Simulation summary

B$_4$C (Cm) was studied in QSGW with the vertex, where its fundamental gap from vertex-corrected quasiparticle self-consistent GW equals 4.16 eV and its minimum direct band gap from QSGW with vertex corrections equals 4.49 eV. Measurements on B4C (icosahedral, R-3m) find a band gap of 2.0 eV. Measurements on B4C (rhombohedral, R-3m) find a band gap of 2.1 eV (298 K, listed as direct).

Within QSGW with the vertex, pyrite RuS2 (Pa-3) is found to have a fundamental gap from vertex-corrected quasiparticle self-consistent GW of 1.76 eV and a minimum direct band gap from QSGW with vertex corrections of 2.14 eV. Experimentally, it has a band gap of 1.3 eV (single crystal, optical) and a smallest direct gap of 1.85 eV.

Within QSGW with the vertex, Ca3Zn2P4 (C2/m) is found to have a fundamental gap from vertex-corrected quasiparticle self-consistent GW of 0.43 eV and a minimum direct band gap from QSGW with vertex corrections of 0.46 eV.

Within QSGW with the vertex, LaSb$_3$Se$_6$ (P2$_1$/m) is found to have a fundamental gap from vertex-corrected quasiparticle self-consistent GW of 1.23 eV and a minimum direct band gap from QSGW with vertex corrections of 1.33 eV.

ZnIn$_3$AsSe$_4$ (P1) was studied in QSGW with the vertex, where its fundamental gap from vertex-corrected quasiparticle self-consistent GW equals 2.04 eV and its minimum direct band gap from QSGW with vertex corrections equals 2.04 eV.

AgCuInGaTe$_4$ (I-4) was studied in QSGW with the vertex, where its fundamental gap from vertex-corrected quasiparticle self-consistent GW equals 1.25 eV and its minimum direct band gap from QSGW with vertex corrections equals 1.25 eV.

Within QSGW with the vertex, 8H-SiC is found to have a fundamental gap from vertex-corrected quasiparticle self-consistent GW of 3.30 eV and a minimum direct band gap from QSGW with vertex corrections of 4.49 eV. Measurements on it find a band gap of 2.86 eV (8H, indirect, exciton gap). Measurements on SiC (cubic, F-43m) find a smallest direct gap of 6.0 eV (300 K).

Within QSGW with the vertex, BiGeTe$_3$ (R-3) is found to have a fundamental gap from vertex-corrected quasiparticle self-consistent GW of 0.96 eV and a minimum direct band gap from QSGW with vertex corrections of 0.96 eV.

BSe (R-3m) was studied in QSGW with the vertex, where its fundamental gap from vertex-corrected quasiparticle self-consistent GW equals 3.51 eV and its minimum direct band gap from QSGW with vertex corrections equals 4.55 eV.

Sc$_4$N$_2$S$_3$ (C2/m) was studied in QSGW with the vertex, where its fundamental gap from vertex-corrected quasiparticle self-consistent GW equals 2.98 eV and its minimum direct band gap from QSGW with vertex corrections equals 3.00 eV.

chalcopyrite CuGaTe$_2$ was studied in QSGW with the vertex, where its fundamental gap from vertex-corrected quasiparticle self-consistent GW equals 1.68 eV and its minimum direct band gap from QSGW with vertex corrections equals 1.68 eV. In the lab, it shows a band gap of 1.24 eV (chalcopyrite, direct) and a band gap of 1.23 eV (chalcopyrite).

Within QSGW with the vertex, MgZn$_4$Te$_5$ (magnesium zinc telluride) (I-4) is found to have a fundamental gap from vertex-corrected quasiparticle self-consistent GW of 3.00 eV and a minimum direct band gap from QSGW with vertex corrections of 3.00 eV.